Relaxed structures from a DFT study of Ni on Cd's site in CdTe (F-43m)

They can include metastable forms and reference structures, such as a clean host or a free molecule. Learned potentials proposed many of the starting structures, and made any amorphous part.

A periodic cell (Cd26NiTe27, charge +1, net moment 3 μB), relaxed in HSE06:
54
Lattice="9.7754 0 -9.7754 0 9.7754 -9.7754 9.7754 9.7754 0" pbc="T T T"
Te 11.249 11.258 -18.08
Te 17.958 18.038 -17.961
Te 14.655 14.648 -17.94
Cd 9.768 6.563 -16.307
Cd 12.989 9.82 -16.337
Cd 9.786 13.001 -16.333
Cd 16.286 13.053 -16.283
Cd 13.036 16.29 -16.291
Te 11.409 8.15 -14.667
Te 8.155 11.403 -14.651
Te 14.663 11.386 -14.663
Te 11.387 14.648 -14.671
Te 17.939 14.65 -14.656
Te 14.663 17.908 -14.663
Cd 9.771 3.228 -12.993
Cd 6.517 6.515 -13.032
Cd 13.04 6.531 -13.037
Cd 9.781 9.778 -13.022
Cd 16.339 9.816 -12.987
Cd 13.043 13.053 -13.039
Te 11.406 4.878 -11.407
Te 8.145 8.132 -11.404
Te 14.668 8.148 -11.408
Te 4.9 11.402 -11.396
Te 11.408 11.406 -11.409
Te 14.67 14.649 -11.384
Te 8.156 14.676 -11.396
Te 11.366 18.041 -11.363
Te 18.073 11.263 -11.25
Cd 6.558 3.229 -9.776
Cd 12.993 3.228 -9.767
Cd 9.776 6.52 -9.774
Cd 3.243 6.563 -9.779
Cd 16.31 6.56 -9.764
Cd 6.528 9.778 -9.768
Cd 13.023 9.775 -9.781
Cd 9.775 13.037 -9.774
Ni 9.77 19.42 -9.777
Te 14.649 11.4 -8.154
Te 11.394 14.675 -8.154
Te 8.144 4.878 -8.142
Te 11.404 8.131 -8.146
Te 4.884 8.15 -8.139
Te 8.142 11.405 -8.141
Cd 6.504 0.045 -6.5
Cd 3.25 3.283 -6.524
Cd 6.515 6.531 -6.509
Cd 9.769 9.776 -6.526
Te 4.887 4.875 -4.888
Te 8.143 8.148 -4.881
Te 11.396 11.4 -4.9
Cd 3.275 0.045 -3.271
Cd 6.527 3.285 -3.248
Cd 9.791 6.561 -3.239

A periodic cell (Cd26NiTe27, net moment 2 μB), relaxed in HSE06:
54
Lattice="9.7754 0 -9.7754 0 9.7754 -9.7754 9.7754 9.7754 0" pbc="T T T"
Cd 13.018 13.009 -19.527
Te 18.044 18.043 -18.058
Te 11.352 11.283 -17.971
Te 14.671 14.673 -17.936
Cd 9.768 6.573 -16.333
Cd 13.047 9.78 -16.277
Cd 9.795 13.01 -16.306
Cd 16.3 13.061 -16.291
Cd 13.046 16.301 -16.281
Te 11.407 8.136 -14.656
Te 8.152 11.393 -14.663
Te 14.668 11.415 -14.658
Te 11.393 14.671 -14.656
Te 17.94 14.672 -14.665
Te 14.664 17.945 -14.662
Cd 9.779 9.776 -13.026
Cd 6.517 13.035 -13.031
Cd 19.531 12.998 -13.009
Cd 13.036 13.06 -13.025
Cd 16.283 16.298 -13.041
Te 11.393 4.854 -11.395
Te 8.145 8.133 -11.405
Te 14.65 8.131 -11.411
Te 4.886 11.393 -11.396
Te 11.406 11.402 -11.407
Te 8.147 14.655 -11.406
Te 14.659 14.673 -11.383
Te 17.982 11.26 -11.344
Te 11.27 18.043 -11.281
Ni 9.786 0.089 -9.767
Cd 9.775 6.515 -9.775
Cd 3.215 6.574 -9.777
Cd 16.331 6.564 -9.773
Cd 6.524 9.776 -9.77
Cd 13.028 9.773 -9.778
Cd 9.776 13.038 -9.773
Cd 16.317 12.998 -9.795
Te 8.154 4.854 -8.157
Te 14.659 11.393 -8.155
Te 4.894 8.137 -8.141
Te 11.403 8.131 -8.146
Te 8.143 11.402 -8.143
Te 11.401 14.661 -8.147
Cd 6.559 0.004 -6.56
Cd 3.258 3.263 -6.518
Cd 6.524 6.5 -6.526
Cd 9.772 9.773 -6.521
Te 4.887 4.873 -4.889
Te 8.141 8.13 -4.899
Te 11.396 11.393 -4.891
Cd 3.249 6.498 -3.252
Cd 6.511 9.77 -3.265
Cd 3.216 0.005 -3.215
Cd 9.783 6.563 -3.22

A periodic cell (Cd26NiTe27, charge -1, net moment 1 μB), relaxed in HSE06:
54
Lattice="9.7754 0 -9.7754 0 9.7754 -9.7754 9.7754 9.7754 0" pbc="T T T"
Cd 12.974 12.994 -19.488
Cd 16.337 16.334 -19.504
Te 11.29 11.271 -18.048
Te 18.043 17.996 -18.041
Te 14.654 14.659 -17.928
Cd 16.363 19.509 -16.359
Cd 12.98 9.837 -16.333
Cd 9.832 12.986 -16.348
Cd 16.278 13.054 -16.275
Cd 13.051 16.3 -16.27
Cd 19.509 16.338 -16.328
Te 11.406 8.135 -14.668
Te 8.148 11.396 -14.677
Te 14.662 11.383 -14.659
Te 11.39 14.659 -14.664
Te 17.924 14.663 -14.654
Te 14.657 17.955 -14.658
Cd 13.03 6.522 -13.022
Cd 9.777 9.776 -13.042
Cd 16.341 9.83 -12.98
Cd 6.514 13.02 -13.027
Cd 19.494 12.999 -12.979
Cd 13.046 13.052 -13.038
Cd 9.822 16.341 -12.973
Cd 16.27 16.302 -13.043
Cd 12.962 19.519 -12.955
Te 11.401 4.868 -11.401
Te 8.14 8.139 -11.402
Te 14.674 8.134 -11.403
Te 4.867 11.398 -11.391
Te 11.405 11.399 -11.404
Te 8.139 14.652 -11.405
Te 14.66 14.666 -11.384
Te 18.044 11.28 -11.298
Te 11.269 18.034 -11.264
Ni 9.75 0.018 -9.758
Cd 9.774 6.508 -9.773
Cd 6.505 9.779 -9.767
Cd 13.044 9.774 -9.774
Cd 9.775 13.048 -9.766
Cd 16.348 12.988 -9.829
Cd 12.977 16.351 -9.801
Te 8.144 4.866 -8.145
Te 4.875 8.142 -8.136
Te 11.402 8.136 -8.14
Te 8.139 11.4 -8.134
Te 14.678 11.394 -8.149
Te 11.408 14.653 -8.131
Cd 6.523 6.524 -6.515
Cd 9.771 9.775 -6.498
Cd 13.036 13.018 -6.508
Te 4.887 4.874 -4.883
Te 8.145 8.133 -4.869
Te 11.394 11.397 -4.867

A periodic cell (Cd26NiTe27, charge -2), relaxed in HSE06:
54
Lattice="9.7754 0 -9.7754 0 9.7754 -9.7754 9.7754 9.7754 0" pbc="T T T"
Cd 12.913 12.927 -19.45
Cd 16.354 16.366 -19.452
Te 11.17 11.177 -18.131
Te 18.071 18.079 -18.072
Te 14.637 14.63 -17.946
Cd 12.93 9.887 -16.383
Cd 9.856 12.936 -16.387
Cd 19.457 16.37 -16.352
Cd 16.357 19.48 -16.355
Cd 16.265 13.054 -16.263
Cd 13.045 16.268 -16.278
Te 11.397 8.141 -14.682
Te 8.132 11.402 -14.673
Te 14.657 11.358 -14.661
Te 11.374 14.636 -14.676
Te 14.65 17.92 -14.652
Te 17.943 14.635 -14.64
Cd 9.771 9.78 -13.05
Cd 13.054 13.049 -13.055
Cd 13.016 6.541 -13.013
Cd 6.519 13.041 -13.012
Cd 16.28 16.273 -13.042
Cd 9.876 16.367 -12.954
Cd 16.38 9.883 -12.932
Cd 19.453 12.93 -12.916
Cd 12.946 19.472 -12.939
Te 11.399 4.853 -11.402
Te 8.139 8.136 -11.399
Te 14.681 8.14 -11.396
Te 4.857 11.401 -11.401
Te 11.402 11.403 -11.403
Te 14.67 14.641 -11.378
Te 8.142 14.685 -11.398
Te 18.12 11.187 -11.178
Te 11.227 18.086 -11.221
Cd 16.383 12.943 -9.852
Cd 12.962 16.37 -9.861
Cd 9.772 6.489 -9.77
Cd 6.487 9.783 -9.767
Cd 13.052 9.78 -9.769
Cd 9.772 13.066 -9.766
Ni 9.75 19.478 -9.759
Te 8.135 4.86 -8.136
Te 4.855 8.143 -8.143
Te 11.399 8.134 -8.139
Te 8.14 11.4 -8.136
Te 14.671 11.403 -8.133
Te 11.401 14.684 -8.137
Cd 3.244 3.266 -6.511
Cd 6.528 6.552 -6.519
Cd 9.773 9.78 -6.48
Te 4.885 4.896 -4.88
Te 11.404 11.401 -4.855
Te 8.148 8.142 -4.848

A periodic cell (Cd26NiTe27, charge +2, net moment 2 μB), relaxed in HSE06:
54
Lattice="9.7754 0 -9.7754 0 9.7754 -9.7754 9.7754 9.7754 0" pbc="T T T"
Te 11.256 11.256 -18.072
Te 17.958 18.024 -17.958
Te 14.652 14.636 -17.939
Cd 9.756 6.568 -16.304
Cd 12.986 9.829 -16.338
Cd 9.789 13.001 -16.336
Cd 16.285 13.054 -16.283
Te 11.407 8.147 -14.669
Te 14.663 11.38 -14.663
Te 11.388 14.635 -14.675
Te 17.938 14.637 -14.652
Te 14.662 17.901 -14.664
Te 8.152 11.402 -14.648
Cd 9.766 3.227 -12.992
Cd 6.519 6.515 -13.03
Cd 13.037 6.538 -13.035
Cd 9.78 9.784 -13.021
Cd 16.339 9.826 -12.987
Cd 13.044 13.054 -13.041
Te 11.406 4.869 -11.407
Te 8.146 8.126 -11.403
Te 14.67 8.146 -11.407
Te 4.905 11.402 -11.396
Te 11.405 11.403 -11.406
Te 14.672 14.638 -11.386
Te 8.163 14.689 -11.389
Te 11.369 18.027 -11.365
Te 18.066 11.261 -11.258
Cd 6.558 3.227 -9.784
Cd 12.991 3.227 -9.763
Cd 9.774 6.517 -9.775
Cd 3.246 6.569 -9.792
Cd 16.308 6.567 -9.753
Cd 6.53 9.784 -9.767
Cd 13.021 9.781 -9.78
Cd 9.776 13.052 -9.772
Ni 9.771 19.419 -9.778
Te 14.645 11.4 -8.154
Te 11.389 14.69 -8.16
Te 8.142 4.868 -8.143
Te 4.881 8.147 -8.141
Te 11.402 8.124 -8.147
Te 8.146 11.402 -8.141
Cd 6.5 0.047 -6.499
Cd 3.245 3.296 -6.531
Cd 6.517 6.539 -6.511
Cd 13.032 6.514 -6.519
Cd 9.772 9.78 -6.524
Te 4.887 4.875 -4.887
Te 8.145 8.144 -4.877
Te 11.399 11.401 -4.902
Cd 3.279 0.047 -3.273
Cd 6.534 3.298 -3.242
Cd 9.803 6.566 -3.24

A periodic cell (Cd26NiTe27, charge +2), relaxed in DD-RSH-CAM:
54
Lattice="9.7754 0 -9.7754 0 9.7754 -9.7754 9.7754 9.7754 0" pbc="T T T"
Cd 13.03 12.984 -19.499
Te 11.376 11.263 -17.955
Te 18.022 18.047 -18.027
Te 14.68 14.664 -17.94
Cd 9.758 6.593 -16.332
Cd 9.814 12.987 -16.296
Cd 16.308 13.069 -16.298
Cd 13.045 16.291 -16.28
Te 8.151 11.378 -14.652
Te 14.666 11.416 -14.66
Te 11.384 14.659 -14.652
Te 17.95 14.657 -14.669
Te 14.666 17.914 -14.662
Te 11.415 8.114 -14.643
Cd 9.776 9.768 -13.019
Cd 6.53 13.054 -13.021
Cd 13.028 13.07 -13.018
Cd 16.286 16.285 -13.043
Te 11.391 4.793 -11.385
Te 8.15 8.101 -11.399
Te 14.643 8.111 -11.414
Te 17.949 11.247 -11.371
Te 4.897 11.382 -11.401
Te 11.398 11.392 -11.405
Te 8.15 14.685 -11.403
Te 14.653 14.663 -11.378
Te 11.301 18.048 -11.301
Ni 9.777 0.09 -9.774
Cd 9.775 6.482 -9.775
Cd 3.216 6.593 -9.797
Cd 16.334 6.594 -9.75
Cd 6.527 9.772 -9.777
Cd 13.017 9.769 -9.783
Cd 16.305 12.973 -9.821
Cd 9.768 13.058 -9.783
Te 8.159 4.794 -8.166
Te 11.4 8.098 -8.154
Te 8.145 11.392 -8.154
Te 14.645 11.376 -8.155
Te 11.388 14.68 -8.161
Te 4.9 8.121 -8.14
Cd 6.536 0.006 -6.538
Cd 6.533 6.467 -6.55
Cd 3.286 9.767 -6.484
Cd 9.767 9.766 -6.539
Cd 13.01 13.048 -6.54
Te 4.882 4.853 -4.896
Te 8.133 8.108 -4.916
Te 11.394 11.37 -4.905
Cd 6.49 9.751 -3.29
Cd 3.239 0.004 -3.24
Cd 3.235 6.464 -3.233
Cd 9.796 6.595 -3.221
Cd 9.741 12.974 -3.245

A periodic cell (Cd26NiTe27, charge +1, net moment 3 μB), relaxed in DD-RSH-CAM:
54
Lattice="9.7754 0 -9.7754 0 9.7754 -9.7754 9.7754 9.7754 0" pbc="T T T"
Te 11.297 11.306 -18.032
Te 14.654 14.646 -17.936
Te 17.931 17.985 -17.932
Cd 9.768 6.55 -16.298
Cd 12.998 9.824 -16.327
Cd 9.788 13.01 -16.324
Cd 16.285 13.056 -16.282
Cd 13.038 16.289 -16.289
Te 11.412 8.148 -14.667
Te 14.663 11.389 -14.663
Te 11.391 14.646 -14.672
Te 17.935 14.649 -14.655
Te 14.663 17.908 -14.663
Te 8.153 11.406 -14.649
Cd 9.769 3.236 -13.002
Cd 13.039 6.53 -13.037
Cd 9.781 9.779 -13.024
Cd 16.329 9.821 -12.996
Cd 13.044 13.055 -13.039
Cd 16.29 16.29 -13.034
Te 11.408 4.88 -11.409
Te 8.145 8.131 -11.405
Te 14.667 8.146 -11.411
Te 4.903 11.406 -11.398
Te 11.409 11.405 -11.409
Te 14.671 14.648 -11.388
Te 8.155 14.673 -11.398
Te 11.395 17.987 -11.391
Te 18.025 11.312 -11.299
Cd 6.548 3.237 -9.779
Cd 13.002 3.236 -9.766
Cd 3.252 6.55 -9.78
Cd 9.775 6.518 -9.774
Cd 16.301 6.548 -9.763
Cd 6.526 9.779 -9.768
Cd 13.025 9.777 -9.78
Cd 9.776 13.04 -9.774
Ni 9.77 19.439 -9.778
Te 14.647 11.403 -8.153
Te 11.396 14.671 -8.153
Te 8.143 4.88 -8.14
Te 4.885 8.148 -8.136
Te 11.404 8.129 -8.145
Te 8.141 11.405 -8.141
Cd 6.502 0.042 -6.499
Cd 3.25 3.283 -6.525
Cd 6.515 6.53 -6.51
Cd 9.77 9.777 -6.524
Te 4.887 4.876 -4.888
Te 8.141 8.146 -4.881
Te 11.397 11.403 -4.903
Cd 3.276 0.041 -3.273
Cd 6.528 3.285 -3.248
Cd 9.791 6.549 -3.248

A periodic cell (Cd26NiTe27, net moment 2 μB), relaxed in DD-RSH-CAM:
54
Lattice="9.7754 0 -9.7754 0 9.7754 -9.7754 9.7754 9.7754 0" pbc="T T T"
Cd 13.033 13.025 -19.538
Te 11.374 11.333 -17.95
Te 17.997 18.003 -18.008
Te 14.67 14.674 -17.93
Cd 9.771 6.558 -16.321
Cd 9.784 13.026 -16.291
Cd 16.303 13.062 -16.293
Cd 13.047 16.304 -16.28
Te 11.406 8.134 -14.651
Te 8.149 11.394 -14.659
Te 14.668 11.42 -14.658
Te 11.399 14.672 -14.657
Te 17.934 14.674 -14.664
Te 14.664 17.939 -14.661
Cd 9.777 9.776 -13.024
Cd 19.538 13.014 -13.024
Cd 13.034 13.062 -13.021
Cd 16.282 16.3 -13.042
Te 11.393 4.86 -11.396
Te 8.144 8.133 -11.405
Te 14.646 8.13 -11.41
Te 17.959 11.316 -11.366
Te 4.891 11.394 -11.399
Te 11.406 11.402 -11.407
Te 8.146 14.651 -11.407
Te 14.66 14.675 -11.389
Te 11.321 18.002 -11.327
Ni 9.784 0.065 -9.768
Cd 9.775 6.517 -9.775
Cd 3.228 6.558 -9.775
Cd 16.32 6.551 -9.776
Cd 6.526 9.776 -9.772
Cd 13.026 9.773 -9.776
Cd 9.777 13.037 -9.773
Cd 16.302 13.014 -9.788
Te 8.153 4.86 -8.157
Te 14.656 11.395 -8.152
Te 4.899 8.135 -8.142
Te 11.404 8.13 -8.146
Te 8.143 11.402 -8.143
Te 11.402 14.657 -8.146
Cd 6.543 0.005 -6.545
Cd 3.258 3.263 -6.518
Cd 6.522 6.497 -6.525
Cd 3.277 9.77 -6.496
Cd 9.774 9.774 -6.522
Te 4.887 4.872 -4.889
Te 8.142 8.128 -4.903
Te 11.399 11.395 -4.894
Cd 6.516 3.259 -3.257
Cd 3.25 6.495 -3.253
Cd 6.507 9.762 -3.27
Cd 3.232 0.006 -3.231
Cd 9.78 6.55 -3.231

A periodic cell (Cd26NiTe27, charge -1, net moment 1 μB), relaxed in DD-RSH-CAM:
54
Lattice="9.7754 0 -9.7754 0 9.7754 -9.7754 9.7754 9.7754 0" pbc="T T T"
Cd 12.974 12.992 -19.486
Cd 16.337 16.333 -19.504
Te 11.29 11.285 -18.026
Te 18.023 17.999 -18.02
Te 14.654 14.66 -17.928
Cd 12.984 9.835 -16.332
Cd 9.829 12.993 -16.341
Cd 16.278 13.053 -16.276
Cd 13.05 16.3 -16.269
Cd 19.509 16.337 -16.327
Cd 16.353 19.512 -16.35
Te 11.407 8.135 -14.668
Te 8.147 11.398 -14.675
Te 14.661 11.384 -14.658
Te 11.393 14.659 -14.665
Te 17.924 14.665 -14.654
Te 14.657 17.954 -14.657
Cd 13.031 6.52 -13.023
Cd 9.776 9.777 -13.042
Cd 16.339 9.828 -12.984
Cd 6.514 13.019 -13.028
Cd 19.492 12.998 -12.979
Cd 13.045 13.052 -13.037
Cd 9.821 16.332 -12.981
Cd 16.269 16.303 -13.043
Cd 12.968 19.517 -12.961
Te 11.402 4.867 -11.402
Te 8.141 8.139 -11.402
Te 14.673 8.134 -11.404
Te 4.868 11.4 -11.391
Te 11.405 11.399 -11.404
Te 8.138 14.651 -11.407
Te 14.66 14.666 -11.387
Te 18.02 11.297 -11.298
Te 11.299 18.001 -11.292
Ni 9.767 0.017 -9.776
Cd 9.774 6.507 -9.772
Cd 6.504 9.779 -9.767
Cd 13.044 9.774 -9.774
Cd 9.775 13.048 -9.766
Cd 16.339 12.997 -9.825
Cd 12.987 16.342 -9.8
Te 8.143 4.868 -8.143
Te 4.877 8.141 -8.134
Te 11.402 8.136 -8.14
Te 8.14 11.4 -8.135
Te 14.676 11.396 -8.149
Te 11.41 14.653 -8.13
Cd 6.522 6.523 -6.515
Cd 9.772 9.774 -6.497
Cd 13.037 13.018 -6.508
Te 4.888 4.874 -4.884
Te 8.144 8.132 -4.87
Te 11.395 11.399 -4.867

A periodic cell (Cd26NiTe27, charge -2), relaxed in DD-RSH-CAM:
54
Lattice="9.7754 0 -9.7754 0 9.7754 -9.7754 9.7754 9.7754 0" pbc="T T T"
Cd 12.91 12.923 -19.447
Cd 16.356 16.368 -19.448
Te 11.167 11.175 -18.135
Te 18.07 18.079 -18.071
Te 14.636 14.629 -17.951
Cd 12.926 9.891 -16.386
Cd 9.859 12.933 -16.391
Cd 19.453 16.372 -16.354
Cd 16.359 19.476 -16.357
Cd 16.264 13.054 -16.262
Cd 13.045 16.267 -16.278
Te 11.399 8.141 -14.685
Te 8.131 11.405 -14.675
Te 14.657 11.353 -14.662
Te 11.37 14.636 -14.677
Te 14.649 17.924 -14.652
Te 17.947 14.635 -14.64
Cd 9.772 9.78 -13.053
Cd 13.055 13.049 -13.056
Cd 13.017 6.54 -13.013
Cd 6.519 13.041 -13.012
Cd 16.28 16.272 -13.042
Cd 9.88 16.37 -12.952
Cd 16.383 9.887 -12.928
Cd 19.449 12.927 -12.914
Cd 12.943 19.468 -12.937
Te 11.401 4.851 -11.404
Te 8.139 8.136 -11.398
Te 14.684 8.14 -11.398
Te 4.854 11.403 -11.402
Te 11.403 11.404 -11.403
Te 14.671 14.64 -11.375
Te 8.141 14.688 -11.4
Te 18.123 11.187 -11.174
Te 11.228 18.087 -11.22
Cd 16.386 12.94 -9.855
Cd 12.96 16.372 -9.865
Cd 9.772 6.486 -9.77
Cd 6.484 9.783 -9.767
Cd 13.054 9.779 -9.769
Cd 9.772 13.068 -9.766
Ni 9.749 19.479 -9.759
Te 8.133 4.858 -8.135
Te 4.852 8.143 -8.14
Te 11.399 8.134 -8.139
Te 8.14 11.401 -8.135
Te 14.673 11.405 -8.132
Te 11.403 14.687 -8.136
Cd 3.244 3.266 -6.511
Cd 6.528 6.552 -6.519
Cd 9.773 9.779 -6.478
Te 4.885 4.897 -4.88
Te 11.405 11.403 -4.852
Te 8.146 8.141 -4.844

A periodic cell (Cd26NiTe27, charge +2, net moment 2 μB), relaxed in DD-RSH-CAM:
54
Lattice="9.7754 0 -9.7754 0 9.7754 -9.7754 9.7754 9.7754 0" pbc="T T T"
Cd 13 13.011 -19.537
Te 11.299 11.299 -18.028
Te 14.653 14.639 -17.936
Te 17.946 17.98 -17.945
Cd 9.758 6.558 -16.298
Cd 12.997 9.828 -16.327
Cd 9.789 13.01 -16.326
Cd 16.287 13.055 -16.284
Te 11.407 8.146 -14.67
Te 8.152 11.4 -14.652
Te 14.663 11.383 -14.663
Te 11.391 14.638 -14.674
Te 17.935 14.64 -14.653
Te 14.662 17.908 -14.664
Cd 9.764 3.236 -13.002
Cd 6.517 6.519 -13.033
Cd 13.036 6.536 -13.033
Cd 9.778 9.784 -13.024
Cd 16.329 9.825 -12.998
Cd 13.043 13.055 -13.039
Te 11.407 4.868 -11.409
Te 8.147 8.125 -11.402
Te 14.671 8.144 -11.407
Te 4.901 11.401 -11.397
Te 11.404 11.401 -11.405
Te 14.671 14.641 -11.389
Te 8.16 14.684 -11.391
Te 11.382 17.982 -11.378
Te 18.022 11.304 -11.302
Cd 9.774 6.513 -9.775
Cd 3.252 6.558 -9.79
Cd 16.302 6.556 -9.755
Cd 6.528 9.785 -9.769
Cd 13.023 9.782 -9.778
Cd 16.323 13.011 -9.786
Cd 9.776 13.054 -9.772
Ni 9.771 19.455 -9.778
Te 14.649 11.398 -8.154
Te 11.393 14.684 -8.156
Te 8.14 4.868 -8.142
Te 4.881 8.146 -8.141
Te 11.4 8.123 -8.148
Te 8.147 11.399 -8.142
Cd 6.507 0.039 -6.506
Cd 3.247 3.29 -6.529
Cd 6.518 6.537 -6.513
Cd 13.035 6.519 -6.517
Cd 9.774 9.781 -6.52
Te 4.887 4.875 -4.887
Te 8.146 8.142 -4.876
Te 11.4 11.399 -4.898
Cd 3.272 0.039 -3.266
Cd 6.532 3.292 -3.243
Cd 9.801 6.555 -3.247

A periodic cell (Cd26NiTe27, net moment 2 μB), relaxed in HSE06:
54
Lattice="9.7754 0 -9.7754 0 9.7754 -9.7754 9.7754 9.7754 0" pbc="T T T"
Cd 12.979 12.986 -19.538
Cd 16.339 16.327 -19.522
Te 11.289 11.247 -18.028
Te 18.072 17.998 -18
Te 14.647 14.653 -17.946
Cd 6.563 9.757 -16.319
Cd 13.002 9.79 -16.321
Cd 9.789 12.993 -16.334
Cd 16.27 13.038 -16.3
Cd 13.032 16.285 -16.284
Te 11.419 8.138 -14.656
Te 8.154 11.394 -14.664
Te 14.647 11.393 -14.674
Te 11.376 14.659 -14.664
Te 17.906 14.664 -14.672
Te 14.645 17.938 -14.66
Cd 9.774 3.268 -13.04
Cd 9.784 9.776 -13.03
Cd 16.308 9.801 -13.034
Cd 6.52 13.036 -13.03
Cd 13.031 13.05 -13.046
Cd 9.787 16.339 -12.989
Cd 16.271 16.303 -13.033
Te 11.412 4.885 -11.409
Te 8.142 8.14 -11.409
Te 14.695 8.15 -11.396
Te 17.987 11.345 -11.368
Te 4.881 11.396 -11.402
Te 11.414 11.4 -11.407
Te 8.153 14.658 -11.399
Te 14.644 14.669 -11.397
Te 11.286 18.028 -11.257
Cd 9.779 6.526 -9.779
Cd 3.223 6.556 -9.774
Cd 6.516 9.779 -9.774
Cd 13.042 9.779 -9.777
Ni 19.469 9.807 -9.806
Cd 9.782 13.033 -9.772
Cd 16.315 13.031 -9.799
Te 8.153 4.879 -8.152
Te 14.694 11.388 -8.158
Te 4.886 8.144 -8.144
Te 11.412 8.141 -8.148
Te 8.143 11.402 -8.146
Te 11.416 14.647 -8.141
Cd 3.286 3.252 -6.524
Cd 0.013 6.523 -6.515
Cd 6.523 6.524 -6.52
Cd 9.778 9.782 -6.522
Te 4.899 4.883 -4.888
Te 8.152 8.145 -4.887
Te 11.411 11.402 -4.894
Cd 3.284 6.53 -3.246
Cd 12.979 9.772 -3.208
